Task: estimate the SCAN result for cubic BaO6SrTi2 (Fm-3m, no. 225) (remark: doubtful: it includes the strain energy of another functional's geometry).
Answer: mixing energy relative to SrTiO3 and BaTiO3 in the I4/mcm structure 8.267 meV per atom

Q: What does PBE+D3(BJ) give for a sheet of WSSe (Cm) (2 layers) (remark: doubtful)?
A: The EA is 4.01 eV.

Task: estimate the LDA result for the alpha′-CoFe(110) surface (7.9 Å slab).
Answer: near-Fermi-level density of states (DOS, window half-width ≈ 0.2 eV) 0.749 states/eV per atom, spin polarisation in the vicinity of the Fermi level -52.47 % and maximum atom-resolved spin moment 2.808 Bohr magnetons

Q: What does PBE+D3(BJ) give for a sheet of 2H-TaS2 (P63/mmc) (2 layers)?
A: The work function Φ is 5.95 eV.
Measurements on TaS2 (P63/mmc) find a work function of 5.6 eV.

Q: What does PBE give for rhombohedral AlGaN2 (R-3m, no. 166) (remark: doubtful)?
A: The hole eff. mass (directional harmonic avg.) is 0.900 m_0.

Task: estimate the PBEsol result for a free-standing 2D crystal of S2SeSi2Sn2Te5 (remark: doubtful).
Answer: work function Φ 5.06 eV

Q: What does PBEsol give for a neutral Li interstitial defect in benitoite (BaO9Si3Ti) (28-atom supercell)?
A: The net magnetic moment of the simulation cell (spin only) is 1 Bohr magnetons and the maximum atom-resolved spin moment is 0.464 Bohr magnetons.

Task: estimate the r2SCAN+rVV10 result for orthorhombic MoO6W (Pmn21, no. 31).
Answer: hole eff. mass (directional harmonic avg.) 1.728 m_0, isotropic shear modulus μ (Hill approximation) 54.87 GPa and E_Hill 130.3 GPa

Task: estimate the HSE06@PBE result for the (100) surface of HfO2 (Pca21) (7.9 Å film).
Answer: theoretical band gap E_g 5.86 eV
Experiment gives bulk HfO2 (monoclinic, P21/c) a band gap of 5.7 eV.

Q: What does PBEsol give for the tetragonal BrN3SnTi2(110) surface (P4/mmm, no. 123) (10.8 Å slab)?
A: The work function Φ is 4.51 eV.

Task: estimate the PBEsol result for B at the C position in tetragonal CSi (I4/mmm, no. 139) (biaxial ε_∥ = +2% on (001), doping level 1/16).
Answer: lattice parameter along the a axis 2.912 Å, lattice parameter c 4.023 Å, mean dopant-site bond length (CN = 6) 2.072 Å and ΔV/V (per-atom volumes) 0.880 %

Q: What does HSE06@PBE give for the tetragonal ClLaO(100) surface (P4/nmm, no. 129) (6.2 Å slab)?
A: The EA is 0.94 eV.